Nb3Al5As [C2] by r²SCAN (remark: without LO-TO splitting) -> highest zone-center phonon 365 cm⁻¹
trigonal barium disilicide [P-3m1], +1.2% uniaxial strain along [0001] by PET-OMat-S (machine-learned potential) -> volume 25.9 Å³ per atom; vs experimental value: unstrained BaSi2 (P-3m1): volume = 25.20 Å³/atom (diffraction)
ZnTi2Ge [P4/mmm] by PBEsol -> elastic Debye temperature 449.1 K
V3B4 [Immm] by HSE06 (remark: without LO-TO splitting) -> highest zone-center phonon 938 cm⁻¹